HSE06 run on Li5Fe6P6 (Cmm2) finished: calculated band gap = 0.00 eV
r2SCAN+rVV10 run on CsPt (P6_3/mmc) finished: calculated band gap = 0.00 eV
r2SCAN+U+rVV10 run on VMoO3 (R3c) finished: calculated band gap = 1.48 eV
HSE06+D3 run on KAuCO3 (Pmma) finished: calculated band gap = 1.81 eV
an optimally tuned hybrid with spin-orbit coupling run on rutile SnO2 (P42/mnm) finished: calculated band gap = 3.65 eV; vs measured: band gap = 3.6 eV (bulk)
PBE run on Li2La2CS2 (R-3m) finished: calculated band gap = 0.29 eV
HSE06 run on SnH4 (I4/mmm) finished: calculated band gap = 2.27 eV
HSE06 run on Tl3SbTeSe2 (P2_1) finished: calculated band gap = 1.17 eV
GW (G₀W₀@r2SCAN) run on cadmium telluromolybdate (P-42_1m), start: r²SCAN finished: calculated band gap = 5.07 eV; vs measured: band gap = 3.59 eV (tetragonal)
HSE06 run on Sr2MgIrO6 (C2/m) finished: calculated band gap = 1.54 eV
HSE06 run on β-Mn2V2O7 (C2/m) finished: calculated band gap = 2.86 eV; vs measured: band gap = 1.75 eV (beta, monoclinic thortveitite-like, powder, UV-vis diffuse reflectance)
HSE06 run on Cs2TlSbCl6 (Fm-3m) finished: calculated band gap = 2.06 eV